Calculated properties

| formula | space group | system | measured | method | result |
|---|---|---|---|---|---|
| TlSbP2Se6 | P21 | - | band gap 1.68 eV (powder, diffuse reflectance) | HSE06 | calculated band gap E_g 2.08 eV |
| BiPSeS3 | P-1 | - | - | r²SCAN+D4 | calculated band gap E_g 1.92 eV |
| NaHfS2 | R-3m | - | - | r²SCAN+rVV10, from the optical spectrum | plasma frequency of the Drude term 4.27 eV |
| Li2MgBr4 | Pc | - | - | r2SCAN | crystal density 2.97 g/cc; decomposition energy ΔE_d (compound minus competing phases) 37 meV atom⁻¹ |
| Li6Mg5In4Cl20 | I4/mmm | - | - | HSE06 | calculated band gap E_g 4.53 eV |
| KTlCl2 | I4/mmm | - | - | HSE06 | calculated band gap E_g 3.93 eV |
| Cs2ZrSnTe4 | P2/m | - | - | r²SCAN+rVV10 | V/N 37.6 Å³ per atom |
| PdBiSb | I4/mmm | wavelength: 532, thickness: 10 | - | r2SCAN | minimum plasma frequency over polarization directions 4.64 eV; lowest plasmon energy ħω_pl 17.12 eV; hyperbolic bandwidth 0.00 eV |
| stillwellite-type BaBPO5 | - | - | volume 12.77 Å³/atom (diffraction) | r2SCAN | V/N 12.9 Å³ per atom |
| Al4SnS4 | Pa-3 | - | - | r2SCAN | electronic dielectric constant 6.31; lowest Γ-point optical vibrational wavenumber 70 cm⁻¹; highest Γ-point phonon frequency including LO–TO splitting 462 cm⁻¹; dielectric factor 1/ε∞ − 1/ε0 in the Fröhlich coupling 0.0484 |
| RbMn2AuAs2 | I4/mmm | - | - | r²SCAN+rVV10 | highest hole effective mass in any crystal direction 1.08 m0; vertical energy spacing from the valence band edge to the next band below 0.00 eV; minimum interband spacing to the next-higher band over near-edge electron states 1.17 eV; smallest energy separation to the next band among states near the valence band maximum 0.00 eV |
| rock-salt ThP | - | - | resistivity 34 μΩ cm (rocksalt, 293 K, specimen not of high purity or density) | r2SCAN | intrinsic resistivity at 300 K 14.0 μΩ·cm |
| Li2LaTe2 | P-3m1 | - | - | r2SCAN | ΔH_f -1.39 eV/atom |
| TiH2 | P-62m | - | TiH2 (Fm-3m): band gap 0 eV (metallic, no gap) | r2SCAN | calculated band gap E_g 0.00 eV |
| PbSnOF2 | C2/m | - | - | r²SCAN+rVV10 | V/N 18.7 Å³ per atom |
| ScRu2Sb | Fm-3m | - | - | r²SCAN+rVV10 | crystal density 9.68 g/cc; crystal binding energy relative to isolated atoms 5.77 eV/atom; total density of states (TDOS) at E_F 0.039 per eV per atom |
| NaLiNiH5 | Pmmm | - | - | r2SCAN | ΔH_f -0.26 eV/atom |
| PbSb2O6 | P-31m | - | - | DD-r²SCANH with spin-orbit coupling | smallest vertical gap relative to the band gap E_g, both from DD-r2SCANH 0.41 eV |
| Au5Cd | P-62m | - | - | PBEsol | ρ_el-ph (T = 300 K, lowest-resistivity direction) 4.02 μΩ·cm; resistivity anisotropy ρ_max/ρ_min 1.19; Ziman resistivity ρ_e-ph at T = 77 K 0.99 μΩ·cm; phonon-limited (1/ρ)(dρ/dT) at T = 300 K 0.34 % per K; τ_Drude(300 K) 16.6 fs; plasma frequency (PBEsol) 8.08 eV |
| CaCdO2 | I41/amd | - | Cd0.5Ca0.5O (alloy, Fm-3m): optical gap 2.83 eV | HSE06 | calculated minimum direct band gap 3.52 eV; crystal density 5.73 g/cc |
| GaZr2GeTe2 | P-4m2 | - | - | r²SCAN+rVV10 | magnetic moment 0.00 μB/atom |
| Ca4AsCl5 | Cmmm | - | - | HSE06 | calculated minimum direct band gap 2.84 eV |
| LiI3 | P42/m | - | - | r²SCAN+D4 | magnetic moment 0.00 μB/atom |
| MgP4 | P21/c | - | - | HSE06 | calculated band gap E_g 1.20 eV |